Fe3N2 (space group I4/mmm), spins alternating (100) planes by HSE06 → largest spin moment on one atom 3.719 μB
Cu1 F6 Sc1 (space group R-3m, no. 166) by r2SCAN0 → largest spin moment on one atom 1.278 μB
Cl2 Cu1 (space group P2_1/c, no. 14) by LDA (VWN) → largest spin moment on one atom 0.000 μB; vs lab value: Cl2 Cu1 (C2/m): ordered moment 0.5 μB (for Cu, at 2 K, by neutron diffraction, on a powder)
Br4 Cr1 Li2 (space group C2/m, no. 12) by r2SCAN → largest spin moment on one atom 3.784 μB
ordered MgMnS1.5Se0.5 (space group R3m, no. 160) by TASK (remark: not the ground state) → largest spin moment on one atom 4.551 μB
Cr1 F6 Sr1 (space group R-3m, no. 166) by optB88-vdW+U → largest spin moment on one atom 2.170 μB
F6 Rb2 Re1 (space group P-3m1, no. 164), cell parameters taken from K2ReF6 by HSE06 → largest spin moment on one atom 1.508 μB
As1 Cr1 O1 Si1 (space group Pmmn, no. 59), spin spiral, turn angle 90° by HSE06 → largest spin moment on one atom 3.556 μB
Mg3ZnV2O8 (space group R-3m), -1.2% uniaxial strain along [0001] by HSE06 → largest spin moment on one atom 1.092 μB
Mn6ZnSnN2 (space group P4/mmm) by HSE06 → largest spin moment on one atom 3.812 μB
Nd1 O3 V1 (space group Pm-3m, no. 221) by r2SCAN (remark: doubtful) → largest spin moment on one atom 3.082 μB
Cr2 Fe1 O8 Sr1 (space group P-3m1, no. 164), +1% strain applied along the [11-20] axis by HSE12s → largest spin moment on one atom 4.254 μB